DFT results

Within DFT (LDA), the (0001) surface plane of α-gallium(III) oxide in R-3c (thickness t = 9.0 Å) is found to have an ionization potential of 7.2 eV.
Zn substituting for Ga (ZnGa) (site 1 of 3) in trigonal InGa3S4 in P3m1 (substitution level 1/12) was studied in PBE+D3(BJ), where its substitution energy equals 0.8 eV.
Within TPSS, a neutral vacancy on the Ba sublattice (VBa) in tetragonal BST50 in I4mm (relative to the pure elements, supercell of 40 atoms) (remark: doubtful: it includes the strain energy of another functional's geometry) is found to have a formation energy of 9.1 eV.
tetragonal calcium tungstate was studied in PET-OMAD-S (machine-learned potential), where its volume equals 13 Å³ per atom. Experiment gives CaWO4 (I41/a) a volume of 13.03 Å³/atom (diffraction).